DFT results

Task: estimate the DFT (PBE) result for cubic titanium dioxide (Fd3̄m, No. 227) (+0.75% (001) biaxial strain).
Answer: one-third of the trace of the high-frequency dielectric tensor 3.176, long-wavelength refractive index n∞ averaged over polarisation directions 1.782 and birefringence Δn (ne − no) -0.020
Experiment gives unstrained TiO2 (phase not stated) a refractive index of 2.9 (at 488 nm, 298 K). Experiment gives unstrained TiO2 (rutile, P42/mnm) an electronic permittivity of 7.37 (weighted mean over directions) and a size of the birefringence of 0.287 (visible).

Task: estimate the rSCAN result for MnFePd6 (P4/mmm) (+1.5% biaxial strain in the (001) plane).
Answer: DOS near EF (about ±0.2 eV) 0.655 states/eV per atom, spin polarization around the Fermi energy -33.76 % and largest atomic spin magnetic moment 4.072 Bohr magnetons

Q: What does PBE+D3(BJ) give for trigonal AgInSSe (P3m1, No. 156) (with the lattice vectors of AuInSSe)?
A: The mean NN distance is 2.556 Å and the average Ag-site bond length (3 nearest neighbors) is 2.552 Å.

Q: What does rev-vdW-DF2 give for hexagonal MoSeTe (P6̄m2, No. 187) (+2% (0001) biaxial strain)?
A: The lattice strain perpendicular to the (0001) planes is -0.972 %.

Task: estimate the DFT (PBE) result for HfNbZr2O8 (I-42m).
Answer: cell volume per atom 11 Å³/atom

Task: estimate the DFT-LDA result for Mg3Y2As4 (P-43m).
Answer: cell volume per atom 28 Å³/atom

Q: What does DFT (PBEsol) give for tetragonal CoCuAl₂ intermetallic (P4/mmm, No. 123) (remark: without LO-TO splitting)?
A: The top zone-centre optical mode is 363 cm^-1.

Task: estimate the r2SCAN meta-GGA result for trigonal Ta₂Nb₄C₃ (tantalum niobium carbide) (P3̄m1, No. 164) (remark: doubtful).
Answer: DOS near EF (about ±0.2 eV) 0.253 states/eV per atom

Q: What does rigid-ion Morse (force field) give for hexagonal MgZn₂O₃ (magnesium zinc oxide) (P6₃mc, No. 186)?
A: The cell volume per atom is 12 Å³/atom.

Q: What does r2SCAN meta-GGA give for cubic ruthenium dioxide (Pa3̄, No. 205)?
A: The ΔHf is -1.2 eV per atom.
As measured, RuO2 (P42/mnm) has a formation enthalpy of -305 kJ/mol.

Q: What does DFT (PBE) give for tetragonal FeNO₂Sr (P4/mmm, No. 123) (+1% (001) biaxial strain)?
A: The cell volume per atom is 12 Å³/atom.

Q: What does DFT-LDA give for trigonal AuGaTe₂ (gold gallium telluride) (P3m1, No. 156)?
A: The DOS near EF (about ±0.2 eV) is 0.369 states/eV per atom.

Q: What does GW (G0W0 from PBE) give for baddeleyite-type hafnium oxide?
A: The calculated electronic band gap is 5.5 eV.
As measured, it has a band gap of 5.9 eV.

Task: estimate the rev-vdW-DF2 result for MoN (P63/mmc).
Answer: cell volume per atom 10 Å³/atom
As measured, MoN (P63mc) has a volume of 10.01 Å³/atom (diffraction).

Q: What does rev-vdW-DF2 give for hexagonal MoS₂Se₂Sn (P6̄m2, No. 187) (+1% (0001) biaxial strain)?
A: The calculated electronic band gap is 0.0 eV.

Q: What does LAK give for monoclinic TaMoC₂ (tantalum molybdenum carbide) (C2/m, No. 12)?
A: The DOS near EF (about ±0.4 eV) is 0.397 states/eV per atom.

Task: estimate the DFT (PBEsol) result for hcp titanium (+1.6% (0001) biaxial strain).
Answer: lattice strain perpendicular to the (0001) planes -1.243 %

Q: What does DFT (PBE) give for orthorhombic TaTiSi₂ (tantalum titanium silicide) (Cmmm, No. 65)?
A: The DOS near EF (about ±0.2 eV) is 0.504 states/eV per atom.

Task: estimate the Stillinger-Weber (force field) result for wurtzite cadmium telluride (P6₃mc, No. 186) (+1.5% strain along [11̄00], no Poisson relaxation).
Answer: strain energy per atom 1.178 meV atom⁻¹ and uniaxial stress (+ tensile, − compressive) 0.722 GPa

Task: estimate the DFT (PBE) result for PdIr3GeSi (Pmma).
Answer: cell volume per atom 15 Å³/atom

Q: What does PBE+D3(BJ) give for monoclinic TiSn₃Se₈ (titanium tin selenide) (C2/m, No. 12) (+2% (100) biaxial strain, out-of-plane dimension fixed)?
A: The DOS near EF (about ±0.4 eV) is 0.290 states/eV per atom, the strain energy per atom is 7.337 meV atom⁻¹ and the mean in-plane normal stress in the tension-positive convention is 2.409 GPa.

Task: estimate the DFT (PBEsol) result for tetragonal Li₂CdSrH₆ (lithium cadmium strontium hydride) (P4/mmm, No. 123).
Answer: ΔHf -0.1 eV per atom

Task: estimate the Tersoff (force field) result for a sheet of boron nitride (uniaxial strain of -2.4% parallel to the shortest primitive vector).
Answer: strain energy per atom 12.31 meV atom⁻¹ and uniaxial stress (tension positive) -6.064 N/m

Q: What does PET-OMAD-S (machine-learned potential) give for monoclinic Ag₃Cu₃Sn₂ intermetallic (Pm, No. 6)?
A: The bulk modulus B is 100 GPa.

Task: estimate the DFT (PBEsol) result for rutile GeO2 (P42/mnm) (+0.75% uniaxial strain along [001]).
Answer: static dielectric constant κ 14
Experiment gives unstrained GeO2 (P42/mnm) a static permittivity of 14.5 (single crystal, in the basal plane, infrared reflectance).

Task: estimate the rev-vdW-DF2 result for tetragonal CdSnS₂ (cadmium tin sulfide) (P4mm, No. 99) (remark: doubtful).
Answer: DOS near EF (about ±0.2 eV) 0.131 states/eV per atom

Q: What does DFT (PBE) give for copper?
A: The bulk modulus B is 142 GPa.
Experimentally, Cu (Fm-3m) has a bulk modulus of 137.3 GPa (fcc, 300 K, resonant ultrasound spectroscopy).

Q: What does r2SCAN meta-GGA give for monoclinic Co₄GeSi₃ (P2₁, No. 4) (under uniaxial strain of +1.2% in the [010] direction)?
A: The distance from Co to its farthest first-shell neighbor is 2.428 Å and the average lateral strain is -0.422 %.

Q: What does DFT (PBEsol) give for monoclinic Ge₃O₈Sn (C2, No. 5)?
A: The crystallographic density Dx is 4.228 g cm⁻³, the mean NN distance is 1.774 Å, the a is 6.954 Å, the b-axis lattice constant is 6.964 Å, the c lattice constant is 7.536 Å and the angle β between the conventional lattice vectors a and c is 90.14 deg.

Task: estimate the PET-OMAD-S (machine-learned potential) result for cubic RbW₂O₆ (rubidium tungsten oxide) (Fm3̄m, No. 225).
Answer: G_Hill 134.1 GPa, Young's modulus E in the Hill approximation 334.7 GPa, elastic modulus C11 514.9 GPa, elastic modulus C12 74.87 GPa, elastic modulus C44 95.13 GPa and ν (Hill average) 0.248

Task: estimate the HSE06 hybrid DFT result for tetragonal SrCaRuO₄ (strontium calcium ruthenium oxide) (I4mm, No. 107).
Answer: calculated electronic band gap 0.0 eV

Task: estimate the r2SCAN meta-GGA result for hexagonal Cs₃Ag₃Bi₂ intermetallic (P6̄m2, No. 187).
Answer: cell volume per atom 42 Å³/atom